| formula | symmetry | system | method | result | observed |
|---|---|---|---|---|---|
| orthorhombic Ca4MgTe3Se2 | No. 71 | - | r2SCAN | formation energy per atom -1.87 eV/atom | - |
| trigonal Ti9Sn4C6 | No. 164 | - | r2SCAN | magnetization M 0.00 Bohr magnetons per atom | - |
| trigonal MnSb10Te7 | No. 164 | - | r2SCAN+rVV10 | G-modulus 25 GPa; modulus of elasticity in tension 62 GPa | - |
| orthorhombic niobium disilicide (NbSi2) | No. 63 | - | r2SCAN | bulk modulus B 162 GPa | NbSi2 (P6222): bulk modulus 191.5 GPa (single crystal, resonant ultrasound spectroscopy) |
| HgW4S8 | R-3m | - | HSE06 | theoretical direct gap Eg^dir 0.12 eV; theoretical SOC-corrected band gap 0.11 eV | - |
| hexagonal zinc telluride (ZnTe) | No. 186 | - | r2SCAN+rVV10 | cell volume per atom 28.2 Å³ per atom | ZnTe (F-43m): volume 28.22 Å³/atom (diffraction) |
| rhombohedral NaTaW3O12 | No. 167 | - | HSE06 | theoretical direct gap Eg^dir 4.48 eV; crystal density 5.75 g cm⁻³; formation energy with respect to competing phases 26 meV atom⁻¹ | - |
| monoclinic TaMo2O8 | No. 8 | - | r2SCAN+U+rVV10 | theoretical bandgap 1.54 eV | - |
| Cs8Fe8SnSi15O48 | P1 | gap: HSE06, wavelength: 589, thickness: 500 | r2SCAN+U | theoretical EP at the smallest direct gap 4.44 eV | - |
| tetragonal NiBe3 | No. 139 | - | r2SCAN | magnetization M 0.00 Bohr magnetons per atom | - |
| Cu5S3 | P63/mmc | - | r2SCAN | cell volume per atom 16.5 Å³ per atom | - |
| (110)-oriented B2 ruthenium aluminide surface | No. 221 | - | r2SCAN | vacuum work function 4.77 eV | - |
| tetragonal gold dioxide (AuO2) | No. 136 | - | HSE06 | theoretical bandgap 0.00 eV | - |
| tetragonal Ti3W3Re3Pd | No. 123 | - | r2SCAN | cell volume per atom 15.4 Å³ per atom | - |
| monoclinic BiCuO2 | No. 11 | - | r2SCAN+U | formation energy per atom -1.05 eV/atom | - |
| monoclinic Cu2ReO5 | No. 12 | - | r2SCAN | cell volume per atom 13.6 Å³ per atom | - |
| La2Ta2O7Br2 | C2/m | - | r2SCAN | crystal density 6.84 g cm⁻³; formation energy with respect to competing phases 71 meV atom⁻¹; cohesive energy of the solid 6.70 eV/atom | - |
| monoclinic CuScSi2O6 | No. 15 | - | HSE06 | theoretical bandgap 3.71 eV | - |
| orthorhombic Nb5WTe4 | No. 65 | - | r2SCAN+rVV10 | cell volume per atom 22.2 Å³ per atom | - |
| cubic iridium ditelluride (IrTe2) | No. 205 | (100)-oriented surface | r2SCAN+rVV10 | surface energy 0.63 J m-2 | - |
| orthorhombic YbIr3Ge2 | No. 74 | - | r2SCAN | crystal density 14.58 g cm⁻³; formation energy with respect to competing phases 42 meV atom⁻¹; cohesive energy of the solid 5.80 eV/atom; Fermi-level density of states 0.97 per eV per atom | - |
| cubic La7Tl | No. 225 | - | r2SCAN | crystal density 7.16 g cm⁻³; cohesive energy of the solid 3.82 eV/atom; Fermi-level density of states 1.24 per eV per atom | - |
| Li3Ga2O3(BO3) | Cmc21 | (010) surface, another cut | r2SCAN+rVV10 | surface energy 0.84 J m-2 | - |
| rhombohedral Ca3Ir2 | No. 148 | - | r2SCAN | G-modulus 21 GPa; modulus of elasticity in tension 55 GPa | - |
| tetragonal Han purple (BaCuSi2O6) | No. 139 | - | r2SCAN | crystal density 4.22 g cm⁻³; formation energy with respect to competing phases 7 meV atom⁻¹; cohesive energy of the solid 5.92 eV/atom | - |
| rhombohedral CaMgTe2 | No. 166 | - | GLLB-SC | theoretical difference between the direct and fundamental band gaps (GLLB-SC) 0.82 eV | - |
| trigonal copper(II) telluride (CuTe) | No. 164 | - | r2SCAN | G-modulus 12 GPa; modulus of elasticity in tension 31 GPa | - |
| anglesite (lead(II) sulfate) | - | - | r2SCAN | cell volume per atom 13.3 Å³ per atom | - |
| (0001)-oriented rhombohedral Na2La2Hf5Be11 surface | No. 166 | alternative termination | r2SCAN+rVV10 | surface energy 0.24 J m-2 | - |
| Ba5V3O12F apatite | - | - | HSE06 | theoretical bandgap 5.68 eV | - |
| (0001)-oriented trigonal NaY2BiS2 surface | No. 164 | - | learned potential, on a structure that it relaxed and DFT didn't | H adsorption energy from a machine-learned potential (geometry optimized with that potential, not DFT) 0.74 eV | - |
| monoclinic Sr2NiSi2 | No. 11 | - | r2SCAN | G-modulus 26 GPa; modulus of elasticity in tension 66 GPa | - |